compound & symmetry & measured & theory & formation energy [eV/atom] \\
\hline
Ta$_2$WOs & Fm-3m & - & DFT (r2SCAN) & -0.35 \\
SrLaAgS$_3$ & C2/m & - & DFT (r2SCAN) & -1.88 \\
ScCoSi & Pnma & - & DFT (r2SCAN) & -0.79 \\
Hf5Ga3 & P63/mcm & formation enthalpy -363.2 kJ/mol (298 K, direct synthesis calorimetry) & DFT (r2SCAN) & -0.51 \\